Computed values

Compound; Space group; Method; Bulk modulus [GPa]; observed
GaBP2; Cmmm; PET-MAD-S 1.6 (machine-learned potential); 107; -
La2Co2GeSi; P4mm; MACE-MPA-0 (machine-learned potential); 51; -
Y2Sc4Ge3O2; I4/mmm; SevenNet-0 (machine-learned potential); 82; -
Cd6S5Te; C2; Stillinger-Weber (force field); 58; -
In2Al2Se3Te; Pm; r²SCAN+D3(BJ); 25; -
Sc4P3S; Cmmm; hybrid DFT (HSE06); 106; -
NaSrRhF6; P312; DFT-PBEsol; 58; -
oP10-chromium tetraboride; -; DFT (r2SCAN); 282; bulk modulus = 232 GPa
Cu3Ag3Sn2Sb2; Pm; DFT (r2SCAN); 79; -
CaMg2ZnN; P4/mmm; hybrid DFT (HSE06); 63; -
Sc6As4TeS; C2/m; hybrid DFT (HSE06); 90; -
Mg5Zn7Ge6O24; P1; SevenNet-l3i5 (machine-learned potential); 104; -